Computed values

SCAN run on Ti3SiC2 (titanium silicon carbide) (P63/mmc) finished: net magnetization = 0.00 Bohr magnetons per atom
rVV10 run on ErAG (erbium aluminum garnet) finished: longitudinal sound speed cl = 7.15 km/s, transverse elastic wave velocity = 4.13 km/s, TD = 613 K [experiment: Debye temperature = 630 K]
optB88-vdW run on EuBiW2O9 (Pnma) finished: E_form = -2.42 eV per atom
DFT-r2SCAN run on SrGa2S4 (strontium thiogallate) (Fddd) finished: lattice parameter a = 12.261 Å, unit-cell edge length b = 20.604 Å, lattice constant c = 21.026 Å [experiment: a = 12.222, b = 20.501, c = 20.843 Å (orthorhombic layered, single crystal, 293 K, Fddd setting, single-crystal XRD, on the paper's own axes)]
SCAN run on NaYbP2S6 (P-1) finished: E_form = -0.97 eV per atom
SCAN run on MnBr2 (P-3m1) finished: lattice parameter a = 3.849 Å, lattice constant c = 6.425 Å [experiment: a = 3.89 Å]
B3LYP run on potassium blue bronze (K3Mo10O30) finished: lattice parameter a = 19.146 Å, unit-cell edge length b = 7.546 Å, lattice constant c = 10.347 Å, unit-cell angle β = 120.39 degrees
revTPSS run on AsSeI (P21/c) finished: volume = 30.5 Å³ per atom [experiment: volume = 30.09 Å³/atom (diffraction)]
HSE06+D3 run on InTe (indium monotelluride) (Fm-3m) finished: lattice parameter a = 6.103 Å [experiment: a = 6.177 Å (298 K)]
revPBE run on rock-salt NbC (Fm-3m) finished: lattice parameter a = 4.499 Å [experiment: a = 4.47 Å (fcc, 298 K)]
G0W0@r2SCAN run on Rb4Ge(P2Se6)2 (Pca21), cell and ions relaxed in r2SCAN+rVV10 finished: calculated E_gap = 2.79 eV [experiment: Rb4Ge(P2Se6)2 (orthorhombic): band gap = 2.0 eV]
LAK run on MgCr2O4 (Fd-3m) finished: Cr spin magnetic moment ms = 2.46 Bohr magnetons [experiment: ordered moment = 2.63 μB (for Cr, 4.2 K)]
r2SCANh run on Cs2HfF6 (cesium hexafluorohafnate) (P-3m1) finished: volume = 19.5 Å³ per atom [experiment: volume = 19.65 Å³/atom (diffraction)]
DFT-r2SCAN run on antiferroelectric orthorhombic lead hafnate finished: B0 = 135 GPa [experiment: bulk modulus = 142 GPa (orthorhombic perovskite)]
PET-OMat (a learned potential that was trained on PBE), at its own relaxed structure and not DFT's run on cotunnite-type thorium disulfide finished: E_form = -1.98 eV per atom [experiment: formation enthalpy = -626.3 kJ/mol (298 K)]
DFT-HSE06 run on tetragonal YLF finished: volume = 12.0 Å³ per atom [experiment: volume = 11.93 Å³/atom (diffraction)]